Simulation summary

We ran rev-vdW-DF2 on B6N5P [No. 8] (-1.5% biaxial strain in the (001) plane) (remark: doubtful: a label or description may not fit the structure that was computed) and found that its lattice parameter a is 13.02 Å, its lattice parameter c is 9.965 Å, its ρ_calc is 2.101 g/cm3, its average nearest-neighbor distance is 1.475 Å, its shortest P–neighbor distance in the first coordination shell is 1.834 Å and its maximum first-shell bond length around phosphorus is 1.909 Å. When Ba6Y2Co4O15 [No. 5] is calculated with PBE+U, the lattice parameter a is 18.36 Å, the b is 6.024 Å, the lattice parameter c is 8.038 Å and the interaxial angle β in the conventional cell is 90.90 °. We ran PBE on TiWCP [No. 187] (+0.5% uniaxial strain along [0001]) and found that its lattice parameter a is 3.182 Å, its lattice parameter c is 11.48 Å, its ρ_calc is 9.061 g/cm3, its average nearest-neighbor distance is 2.252 Å, its shortest C–neighbor distance in the first coordination shell is 2.159 Å and its maximum first-shell bond length around carbon is 2.167 Å. When DyV2Fe10 [No. 71] is calculated with PBE, the lattice parameter a is 4.674 Å, the b is 8.417 Å and the lattice parameter c is 8.495 Å. We ran PBEsol on cubic GaSb and found that its lattice parameter a is 6.110 Å, its ρ_calc is 5.577 g/cm3 and its average nearest-neighbor distance is 2.646 Å. In experiments on it, a = 6.096 Å (zincblende, 300 K) and the density is 5.6 g/cm³ (zincblende, 300 K). When GaB5N3Sb3 [No. 5] (at 3 GPa) is calculated with PBE+D3(BJ), the lattice parameter a is 8.821 Å, the b is 5.038 Å, the lattice parameter c is 9.122 Å, the ρ_calc is 4.432 g/cm3, the average nearest-neighbor distance is 1.691 Å and the shortest B–neighbor distance in the first coordination shell is 1.379 Å. We ran PBEsol on ordered PbS0.4Se0.6 [No. 71] (at 0.5 GPa) and found that its lattice parameter a is 4.239 Å, its b is 6.003 Å, its lattice parameter c is 21.20 Å, its ρ_calc is 8.230 g/cm3, its average nearest-neighbor distance is 2.977 Å and its average nearest-neighbor distance at the 6-coordinate Pb site is 3.000 Å. We ran rVV10 on Ge2Sc2Te5 [No. 164] (+1.2% biaxial strain in the (0001) plane) and found that its lattice parameter a is 4.285 Å, its lattice parameter c is 17.09 Å, its ρ_calc is 5.333 g/cm3, its average nearest-neighbor distance is 2.969 Å, its shortest Ge–neighbor distance in the first coordination shell is 3.028 Å and its maximum first-shell bond length around germanium is 3.060 Å. We ran PBE on ordered Ge0.5Si0.5O2 [No. 173] (-1.5% biaxial strain in the (0001) plane) and found that its lattice parameter a is 5.054 Å, its lattice parameter c is 8.991 Å, its ρ_calc is 2.750 g/cm3, its average nearest-neighbor distance is 1.645 Å, its shortest Si–neighbor distance in the first coordination shell is 1.615 Å and its maximum first-shell bond length around silicon is 1.635 Å. When WReS6 [No. 123] is calculated with PBEsol, the lattice parameter a is 4.623 Å, the lattice parameter c is 9.215 Å, the ρ_calc is 4.742 g/cm3 and the average nearest-neighbor distance is 2.306 Å. When CoRhPdSn [No. 216] (at 15 GPa) is calculated with PBEsol, the lattice parameter a is 6.038 Å, the ρ_calc is 11.68 g/cm3, the average nearest-neighbor distance is 2.614 Å and the average nearest-neighbor distance at the 8-coordinate Co site is 2.614 Å. When InNi3F7 [Imma] is calculated with PBE+U, the lattice parameter a is 6.920 Å, the b is 11.13 Å and the lattice parameter c is 7.471 Å. When ordered Cd0.5Zn0.5S [No. 156] (-3.6% uniaxial strain along [0001]) is calculated with PBEsol, the lattice parameter a is 3.985 Å, the lattice parameter c is 6.296 Å, the ρ_calc is 4.639 g/cm3, the average nearest-neighbor distance is 2.361 Å, the shortest Cd–neighbor distance in the first coordination shell is 2.471 Å and the maximum first-shell bond length around cadmium is 2.490 Å. When Al3Ga3WO12 [No. 146] (at 3 GPa) is calculated with PBEsol, the lattice parameter a is 8.710 Å, the lattice parameter c is 8.148 Å, the ρ_calc is 6.197 g/cm3, the average nearest-neighbor distance is 1.881 Å, the shortest Al–neighbor distance in the first coordination shell is 1.842 Å and the maximum first-shell bond length around aluminum is 2.017 Å. We ran r2SCAN on AlBN2 [No. 160] (-1% biaxial strain in the (0001) plane) and found that its lattice parameter a is 2.824 Å, its lattice parameter c is 14.01 Å, its ρ_calc is 3.389 g/cm3, its average nearest-neighbor distance is 1.637 Å, its shortest Al–neighbor distance in the first coordination shell is 1.791 Å and its maximum first-shell bond length around aluminum is 1.872 Å. We ran r2SCAN on PdCu5Sn2 [No. 6] (-0.5% uniaxial strain along [100]) and found that its lattice parameter a is 4.749 Å, its b is 4.392 Å, its lattice parameter c is 5.518 Å, its ρ_calc is 9.545 g/cm3, its average nearest-neighbor distance is 2.629 Å and its shortest Cu–neighbor distance in the first coordination shell is 2.571 Å.